First-principles data

LDA run on ordered Ga0.6Al0.4P0.2As0.8 [R3m, #160] finished: calculated widest gap near the Fermi level = 0.810 eV, calculated gap between filled and empty levels = 0.810 eV
r²SCAN run on GaAlO3 [R-3, #148], neutral O-site vacancy (VO), supercell of 40 atoms finished: calculated widest gap near the Fermi level = 3.791 eV, calculated gap between filled and empty levels = 3.791 eV [lab value: GaAlO3 (alloy, R-3c): band gap 6.45 eV (film, XPS energy-loss onset)]
r2SCAN0+D4 run on c-indium oxide, Ce atom occupying an In lattice site (CeIn) (site 2 of 2), 1 in every 16 substituted (remark: doubtful: the moment doesn't fit the electron count, so bands are partly filled on this k-mesh) finished: calculated widest gap near the Fermi level = 3.239 eV, calculated gap between filled and empty levels = 0.000 eV, net spin moment of the cell = 0.750 μB, largest spin moment on one atom = 0.697 μB [lab value: undoped In2O3 (Ia-3): band gap 2.7 eV]
HSE06@PBE run on ordered MgSn0.5Si0.5N2 [Pc, #7], neutral N-site vacancy (VN) (site 1 of 4), supercell of 32 atoms finished: calculated widest gap near the Fermi level = 1.279 eV, calculated gap between filled and empty levels = 0.827 eV, net spin moment of the cell = 1 μB, largest spin moment on one atom = 0.129 μB
WC run on ordered LiCuSe0.5Te0.5 [P4mm, #99] finished: calculated widest gap near the Fermi level = 0.662 eV, calculated gap between filled and empty levels = 0.662 eV
PBE+D3(BJ) run on ordered WS1.5Se0.5 [P3m1, #156] finished: calculated widest gap near the Fermi level = 0.824 eV, calculated gap between filled and empty levels = 0.824 eV
GGA-PBE run on Ga2SeS, neutral Se-on-Ga antisite (next to 1 Ga, 1 S and 2 Se) in a sheet, 36-atom cell finished: calculated widest gap near the Fermi level = 0.760 eV, calculated gap between filled and empty levels = 0.181 eV
PBEsol+D3(BJ) run on CdZn2In2O6 [R3m, #160] finished: calculated widest gap near the Fermi level = 0.335 eV, calculated gap between filled and empty levels = 0.335 eV